Au2In [Amm2] was studied in DFT-PBE, where its volume equals 20 Å³ per atom.

Ti₅MoAl₁₀ [P4mm] was studied in DFT-r2SCAN, where its volume equals 16 Å³ per atom.

Within PET-OMat-S (machine-learned potential), NiRh₄Al₅ [P4/m] is found to have a volume of 13 Å³ per atom.

Within LAK, HfSnSe₄ [R3̄m] (at 6 GPa) is found to have a volume of 22 Å³ per atom.

Lu₂O₃ [P3̄m1] was studied in vdW-DF, where its volume equals 14 Å³ per atom. Experiment gives Lu2O3 (I213) a volume of 14.02 Å³/atom (diffraction).

Within PBE+rVV10L, KMgScN₂ [P4̄m2] is found to have a volume of 19 Å³ per atom.

ordered Sn₀.₂₅Si₀.₇₅ [P3m1] (uniaxial strain ∥ [11̄00]: +1.2%) was studied in DFT-r2SCAN, where its volume equals 24 Å³ per atom.

Within PET-OMat-S (machine-learned potential), KLuHf2Se6 [Amm2] is found to have a volume of 29 Å³ per atom.

Cs₂CaSnBr₆ [P4/mmm] (at 1 GPa) was studied in rev-vdW-DF2, where its volume equals 37 Å³ per atom.

Within SevenNet-l3i5 (machine-learned potential), TiNb₂TaO₈ [Pm] (+0.8% equibiaxial strain in (010)) is found to have a volume of 12 Å³ per atom.

Within PET-OMAD-S (machine-learned potential), cubic SnTe is found to have a volume of 31 Å³ per atom. As measured, it has a volume of 31.11 Å³/atom (diffraction).

wurtzite ZnSe (+1% equibiaxial strain in (0001)) was studied in PBEsol+D3, where its volume equals 23 Å³ per atom. In experiments on unstrained ZnSe (P63mc), the volume is 22.39 Å³/atom (diffraction).

Within MACE-MPA-0+D3(BJ) (machine-learned potential), TeF₄ [P2₁2₁2₁] is found to have a volume of 16 Å³ per atom. When it is measured, the volume is 16.07 Å³/atom (diffraction).

Within PET-OMat-S (machine-learned potential), Mn₂Fe₂PtNi₃ [Amm2] is found to have a volume of 12 Å³ per atom.

Na₂CoGeO₄ [Pmn2₁] (-2% equibiaxial strain in (100)) was studied in DFT-PBEsol, where its volume equals 13 Å³ per atom. Experimentally, unstrained Na2CoGeO4 (Pc) has a volume of 13.38 Å³/atom (diffraction).

Within PET-OMat-S+D3(BJ) (machine-learned potential), Ga4Te2SeS [P3m1] is found to have a volume of 26 Å³ per atom.

Within DFT-PBEsol, TaAs [I41md] is found to have a volume of 17 Å³ per atom.

Within Tersoff (force field), SiO₂ [C2/c] is found to have a volume of 16 Å³ per atom. Experiment gives it a volume of 17.22 Å³/atom (diffraction).

Within DFT-PBE, half-Heusler NiMnSb [F-43m] is found to have a volume of 17 Å³ per atom. In experiments on it, the volume is 17.35 Å³/atom (diffraction).

Within DFT-r2SCAN, Ta₂O₅ [Cm] is found to have a volume of 13 Å³ per atom. Experimentally, Ta2O5 (Pmmm) has a volume of 12.73 Å³/atom (diffraction).

CdSn₂SSe₂ [P3m1] was studied in DFT-PBEsol, where its volume equals 24 Å³ per atom.

Within DFT-PBEsol, CaF₂ [Fm3̄m] (at 2.5 GPa) is found to have a volume of 13 Å³ per atom. In the lab, CaF2 (Fm-3m) at ambient pressure shows a volume of 13.59 Å³/atom (diffraction).

Within DFT-PBE, InN [F-43m] is found to have a volume of 16 Å³ per atom. As measured, InN (P63mc) has a volume of 15.39 Å³/atom (diffraction).

WCr₃O₁₂ [Pm] was studied in rVV10, where its volume equals 12 Å³ per atom.

MgNd₄Co [F4̄3m] was studied in DFT-PBE, where its volume equals 28 Å³ per atom.

Within DFT (LDA), NaInS₂ [R3̄m] (+2.4% equibiaxial strain in (0001)) is found to have a volume of 21 Å³ per atom. When unstrained NaInS2 (R-3m) is measured, the volume is 20.76 Å³/atom (diffraction).

orthorhombic LaScO₃ was studied in DFT-PBEsol, where its volume equals 13 Å³ per atom. Measurements on LaScO3 (Pnma) find a volume of 13.31 Å³/atom (diffraction).

Within DFT-PBEsol, TaCoAl₁₀ [R3̄] (-1.6% equibiaxial strain in (0001)) is found to have a volume of 15 Å³ per atom.

Hg₄S₂SeTe [P1] (P1 ordering, 50% unlike pairs) was studied in Stillinger-Weber (force field), where its volume equals 28 Å³ per atom.

ordered W₀.₅Mo₀.₅O₃ [Pm] (+1.5% equibiaxial strain in (001)) was studied in rVV10, where its volume equals 13 Å³ per atom.

Within DFT-PBEsol, TiN is found to have a volume of 9 Å³ per atom. As measured, it has a volume of 9.49 Å³/atom (diffraction).

Within PET-OMAD-S (machine-learned potential), Be₃Zn₃S₄Se₂ [Cm] (uniaxial strain ∥ [001]: +1%) is found to have a volume of 18 Å³ per atom.